Calculated properties

## 3C-SiC (F-43m)
GGA-PBE results
remark: doubtful
maximum zone-centre vibrational frequency of the computational cell: 806.2 cm-1

## HfZr₃O₈ (Pmm2), neutral Vac_O center (site 6 of 6), 24-atom cell, chemical potentials of the pure elements
r²SCAN results
formation enthalpy: 6.3 eV

## In₆P₅Sb (P1)
GGA-PBEsol results
lattice parameter a: 4.230 Å
lattice parameter b: 8.479 Å
cell parameter along the c axis: 9.447 Å

## ThCu2, (10-11) film, about 10 Å thick
GGA-PBEsol results
work function φ: 3.2 eV

## NaO (P6̄2m)
MACE-MPA-0+D3(BJ) (machine-learned potential) results
average volume per atom: 13 Å³ per atom
lab value: volume 12.40 Å³/atom (diffraction)

## Fe5PtNi4 (Pmmm), Co substituting for Ni (next to 8 Fe, 3 Ni and 1 Pt), 12.5% Co
GGA-PBE results
lattice parameter a: 2.593 Å
lattice parameter b: 3.573 Å
cell parameter along the c axis: 12.87 Å
average bond length at the dopant site (12 nearest neighbors): 2.552 Å
relative change in volume per atom: 0.026 %

## 2H-WTe₂, 2D sheet, 1L nanosheet
LDA results
electron affinity: 3.7 eV

## Heusler VMn2Al (Fm-3m), (110) surface, 8.1 Å film
GGA-PBEsol results
remark: doubtful
magnetic moment per atom: 0.7 μB per atom

## Co2HfSi2 (I4/mmm), neutral Co-on-Hf antisite, 25-atom cell, from the pure elements
GGA-PBEsol results
formation enthalpy: 3.7 eV

## Ca3PbF8 (P4/mmm), Bi substituting for Pb, 1 in 4
HSE03 results
computed widest gap in the density of states around EF: 4.670 eV
computed HOMO-LUMO energy gap ΔEHL: 0.000 eV

## Al₂PAs (Cm)
LDA results
computed widest gap in the density of states around EF: 1.320 eV
computed HOMO-LUMO energy gap ΔEHL: 1.320 eV

## InGa3Te2S2 (P3m1)
HSE06@PBE results
computed widest gap in the density of states around EF: 0.455 eV
computed HOMO-LUMO energy gap ΔEHL: 0.455 eV